DFT results

[r2SCAN+D3(BJ)] In2Si4O11 in P-1: electron band mass = 0.60 m_e
[GGA-PBEsol] CdSbSe2Cl in C2/m, on the lattice of CdSbS2Cl: polycrystalline shear modulus in the Voigt-Reuss-Hill approximation = 21.48 GPa, E_VRH = 57.82 GPa, Poisson's ratio (Voigt–Reuss–Hill average) = 0.346, aggregate compressional wave velocity VP = 3.844 km/s, polycrystalline shear wave velocity = 1.867 km/s
[LDA] BaSrRhSn in R3m: near-Fermi-level density of states (DOS, window half-width ≈ 0.2 eV) = 0.940 states/eV per atom, mean Fermi velocity ⟨vF⟩ = 3.311 10⁵ m/s
[r²SCAN] CuP2WSe6 in C2 (remark: doubtful: it includes the strain energy of another functional's geometry): E_form = -0.07 eV per atom
[r²SCAN] Ca2FeRu3Si2P2 in Ima2: D_calc = 5.807 g/cm3, average nearest-neighbour interatomic distance = 2.447 angstrom, lattice parameter along the a axis = 5.751 angstrom, lattice parameter b = 11.46 angstrom, unit cell dimension c = 9.668 angstrom
[r²SCAN] Sc2TiO in P6_3/mmc, +2% biaxial strain in the (0001) plane: atomic volume = 16.6 A^3/atom
[SevenNet-0 (machine-learned potential)] TiGaCl6 in R-3: minimum optical phonon frequency ω_min at the Γ point (imaginary modes negative) = 34.00 1/cm
[PBEsol+DMFT] FeIr4Ni2Pd in Pm: largest long-lived d-shell local moment in the paramagnetic state = 2.246 Bohr magnetons, highest instantaneous on-site magnetic moment of the d electrons = 2.608 Bohr magnetons
[GGA-PBEsol] BaLaMn2S5 in P4/mmm, +1.5% biaxial strain in the (001) plane, other dimensions held: near-Fermi-level density of states (DOS, window half-width ≈ 0.2 eV) = 0.291 states/eV per atom, spin polarization near EF = 13.68 %, largest local spin magnetic moment μ_spin = 3.797 Bohr magnetons, E_MCA (positive: easy axis, negative: easy plane) = 0.014 meV atom⁻¹, uniaxial magnetocrystalline anisotropy constant Ku (positive for easy axis) = 0.102 MJ/m³, orbital magnetic moment of the most magnetic element = 0.001 Bohr magnetons
[rVV10] C4H12I6O4Ta2 in P-1: atomic volume = 17.1 A^3/atom
[SOGGA11] barium digermanide (BaGe2) in P6/mmm: incompressibility = 34 GPa
[HSE12s+SOC] ordered Sr5N2Se0.5S1.5 in P1: electron band mass = 0.31 m_e
[PET-OMAD-S+D3(BJ) (machine-learned potential)] ordered Ba0.5Sr0.5Ca2PAs in I4mm: E_form = -0.97 eV per atom
[r²SCAN] ordered MgMnS1.5Se0.5 in R3m, on the lattice of Mg2Cd2S3Se: electron band mass = 0.20 m_e
[LAK] Cs2TeCl4Br2 in I4/mmm: atomic volume = 33.7 A^3/atom
[rev-vdW-DF2] Sn3Se4Te2 in Cm, at 4.5 GPa: near-Fermi-level density of states (DOS, window half-width ≈ 0.2 eV) = 0.406 states/eV per atom
[r²SCAN] ordered Al0.5Ga1.5Se2Te in Cm: ⟨dNN⟩ (Al site, 4-fold coordination) = 2.507 angstrom
[HSE06+D3] magnesium indium selenide (MgIn2Se4) in Fd-3m: calculated min. direct gap = 1.921 eV, ΔE (vs. R-3m phase) = 26.74 meV atom⁻¹
[PET-OMat-S (machine-learned potential)] PdSi3 in Pmmn: polycrystalline shear modulus in the Voigt-Reuss-Hill approximation = 22.03 GPa, E_VRH = 62.01 GPa, Poisson's ratio (Voigt–Reuss–Hill average) = 0.407, aggregate compressional wave velocity VP = 5.183 km/s, polycrystalline shear wave velocity = 2.051 km/s, θD from the mean sound velocity = 279.9 K
[rev-vdW-DF2] H3CdSI3 in P1 (remark: doubtful): directionally averaged hole effective mass (harmonic mean) = 0.981 m_e
[r2SCAN+D3(BJ)] C12H10N2Te2 in P1, at 1.5 GPa: minimum optical phonon frequency ω_min at the Γ point (imaginary modes negative) = 48.18 1/cm
[HSE] SnS in P21/m, +1.5% biaxial strain in the (010) plane: calculated min. direct gap = 1.444 eV, strain energy = 1.193 meV atom⁻¹, direction-averaged in-plane stress σip (positive for tension) = 0.520 GPa; vs measured: unstrained SnS (orthorhombic, Pnma): smallest direct gap 1.3 eV (bulk)
[PET-OMat-S (machine-learned potential)] MnNi5In4 in P4/mmm: second-order elastic constant C44 = 63.06 GPa, Poisson's ratio (Voigt–Reuss–Hill average) = 0.345, aggregate compressional wave velocity VP = 4.367 km/s, polycrystalline shear wave velocity = 2.125 km/s, θD from the mean sound velocity = 288.8 K
[HSEsol] BiSbTe3, freestanding sheet: calculated bandgap = 1.16 eV
[GGA-PBEsol] NiAgRh5 in R3m: calculated bandgap = 0.00 eV
[MACE-MPA-0 (machine-learned potential)] Ni2PbGa2 in P63/mmc: incompressibility = 78 GPa
[LDA] Ni3In in P63/mmc, at 16 GPa: calculated bandgap = 0.00 eV; vs measured: Ni3In (P63/mmc) at ambient pressure: band gap 0 eV (a metal, no gap)
[WC] Sn2Cr3Se8 in C2/m (remark: doubtful: it includes the strain energy of another functional's geometry): E_form = -0.45 eV per atom
[HSE03] La2Ni4Sb2CN in C2/m, +1.5% uniaxial strain along [010]: calculated bandgap = 0.00 eV
[MACE-MPA-0 (machine-learned potential)] K5PtAgO2 in P4/mmm: incompressibility = 18 GPa
[r2SCAN+rVV10] C6H8N2O3 in C2/c, at 6 GPa: atomic volume = 7.1 A^3/atom; vs measured: C6H8N2O3 (C2/c) at ambient pressure: volume 9.15 Å³/atom (120 K, diffraction)
[BEEF-vdW] Rh3NiGa2 in P-3m1 (remark: doubtful: it includes the strain energy of another functional's geometry): E_form = -0.47 eV per atom